Simulation summary

When HfNiGe [P4/nmm] is calculated with MACE-MPA-0 (machine-learned potential), the bulk modulus is 148 GPa. When BeGePSb [Cc] is calculated with DFT (r2SCAN), the bulk modulus is 72 GPa. We ran PET-OMat-S (machine-learned potential) on VFe [Imma] and found that its bulk modulus is 147 GPa. Experimentally, VFe (Pm-3m) has a bulk modulus of 176 GPa (ultrasonic pulse-echo). We ran SevenNet-l3i5 (machine-learned potential) on Au2NiSn [P4/mmm] and found that its bulk modulus is 125 GPa. We ran SevenNet-l3i5 (machine-learned potential) on NaZr3O6 [Cm] and found that its bulk modulus is 143 GPa. When K₅PtAgO₂ [P4/mmm] is calculated with MACE-MPA-0 (machine-learned potential), the bulk modulus is 18 GPa. We ran PET-OMat-S (machine-learned potential) on NbCo₂Al₅ [I4/mmm] and found that its bulk modulus is 136 GPa. We ran DFT (PBEsol) on BaFeSb₂O₆ [R3] and found that its bulk modulus is 50 GPa. When LaSi3 [Pm-3m] is calculated with DFT (PBEsol), the bulk modulus is 85 GPa. We ran DFT (PBEsol) on La₆O₆SeS₂ [P-31m] (on the lattice of Yb6O6SeS2) and found that its bulk modulus is 273 GPa. When Rb₄BeAsP [Cm] is calculated with DFT (PBEsol), the bulk modulus is 16 GPa. When Y₂CoNi₄Sn₃ [P-4m2] is calculated with PET-OMat-S (machine-learned potential), the bulk modulus is 100 GPa. When Rb₃PoF [Pm-3m] is calculated with DFT (r2SCAN), the bulk modulus is 19 GPa. We ran DFT (r2SCAN) on CaCu₄In₂Sn [R-3m] and found that its bulk modulus is 58 GPa. We ran MACE-MPA-0 (machine-learned potential) on MnZn₄Cd₂ [I4/mmm] (remark: not the ground state) and found that its bulk modulus is 65 GPa. When IrRu4Ag [P3m1] (on the lattice of IrCo4Ag) is calculated with DFT (r2SCAN), the bulk modulus is 488 GPa. We ran r2SCAN+D3(BJ) on GeP [P-3m1] (remark: doubtful: it relaxed to a cell whose proportions differ from the given one's by over 8%) and found that its bulk modulus is 37 GPa. We ran DFT-LDA on Fe2Co3PtNi2 [Cmmm] and found that its bulk modulus is 254 GPa. We ran r2SCAN+D3(BJ) on TaNb₅C₃S₆ [Cm] and found that its bulk modulus is 77 GPa. We ran DFT (PBEsol) on WAs [P4/nmm] and found that its bulk modulus is 204 GPa. When Pd₅Au [C2/m] is calculated with EAM (force field), the bulk modulus is 185 GPa. When Ti₄Ni [I4/m] is calculated with SevenNet-0 (machine-learned potential), the bulk modulus is 123 GPa. We ran PET-OMat-S (machine-learned potential) on MoCu₃S₄ [P-43m] and found that its bulk modulus is 45 GPa. When Ni2Cu4Al [R3m] is calculated with PET-OMat-S (machine-learned potential), the bulk modulus is 147 GPa.